DFT results

3C-aluminum nitride was studied in HSE06, where its calculated lowest direct bandgap equals 5.55 eV. When AlN (F-43m) is measured, the smallest direct gap is 5.93 eV (film, spectroscopic ellipsometry). CrP2 (space group Pnnm) was studied in r2SCAN+rVV10, where its calculated lowest direct bandgap equals 0.52 eV. Within PBE, cubic FePBr8 (space group F-43m, #216) is found to have a calculated lowest direct bandgap of 0.31 eV. tetragonal ScYNa2O4 (space group I-4m2, #119) was studied in HSE06, where its calculated lowest direct bandgap equals 5.56 eV. tetragonal BiMgNa (space group P4/nmm, #129) was studied in HSE06, where its calculated lowest direct bandgap equals 0.77 eV and its calculated electronic band gap Eg with SOC included equals 0.15 eV. tetragonal PtSi2O6 (space group P42/mnm, #136) was studied in HSE06, where its calculated lowest direct bandgap equals 3.80 eV. Within HSE06, orthorhombic AlHTe (space group Pmn21, #31) is found to have a calculated lowest direct bandgap of 3.82 eV, a ρ of 3.10 g/cc and an energy above the convex hull of competing phases of 27 meV per atom. Within r2SCAN, Li6Ca3Mg2O8 (space group R3m) is found to have a calculated lowest direct bandgap of 5.11 eV. Ca2H(BH4)3 (space group Cm) was studied in HSE06, where its calculated lowest direct bandgap equals 5.94 eV. triclinic Tl2SiSe3 (space group P-1, #2) was studied in HSE06, where its calculated lowest direct bandgap equals 2.20 eV. hexagonal CuRbS (space group P63/mmc, #194) was studied in PBE, where its calculated lowest direct bandgap equals 0.31 eV. BaSr(CO3)2 (space group Pmn21) was studied in r2SCAN, where its calculated lowest direct bandgap equals 5.04 eV. Within r2SCAN, trigonal TiBeN2 (space group P-3m1, #164) is found to have a calculated lowest direct bandgap of 1.70 eV. triclinic Na6Si2O7 (sodium pyrosilicate) (space group P1, #1) was studied in HSE06, where its calculated lowest direct bandgap equals 4.83 eV. hexagonal RuKO3 (space group P63/mmc, #194) was studied in r2SCAN, where its calculated lowest direct bandgap equals 0.90 eV. orthorhombic AlNa3P2 (space group Ibam, #72) was studied in HSEsol, where its calculated lowest direct bandgap equals 2.34 eV, its ρ equals 1.99 g/cc and its energy above the convex hull of competing phases equals -64 meV per atom. When it is measured, the density is 1.94 g/cm³ (orthorhombic, X-ray density). NaCuTiSe3 (space group Cmcm) was studied in HSE06, where its calculated lowest direct bandgap equals 0.22 eV and its ρ equals 4.97 g/cc. orthorhombic KCuCl3 (potassium copper trichloride) (space group Pnma, #62) was studied in r2SCAN, where its calculated lowest direct bandgap equals 0.49 eV. Within r2SCANh, rhombohedral YCa2SbO6 (space group R3, #146) is found to have a calculated lowest direct bandgap of 5.83 eV, a calculated electronic band gap Eg with SOC included of 5.58 eV, a ρ of 4.81 g/cc and an energy above the convex hull of competing phases of 22 meV per atom. Within HSE06, Lu(CN2)F (space group Pmmm) is found to have a calculated lowest direct bandgap of 5.11 eV, a ρ of 4.73 g/cc and an energy above the convex hull of competing phases of 21 meV per atom. Cr2SbAsO6 (space group R3) was studied in HSE06, where its calculated lowest direct bandgap equals 4.32 eV and its ρ equals 4.25 g/cc. Within HSE06, hexagonal TiFr2F6 (space group P63mc, #186) is found to have a calculated lowest direct bandgap of 7.35 eV, a ρ of 5.18 g/cc and an energy above the convex hull of competing phases of -66 meV per atom. Within HSE06, triclinic NbNa7SiSe8 (space group P1, #1) is found to have a calculated lowest direct bandgap of 2.56 eV and a ρ of 3.25 g/cc. Within r2SCAN+U, triclinic Cr2LiF6 (space group P1, #1) is found to have a calculated lowest direct bandgap of 0.98 eV.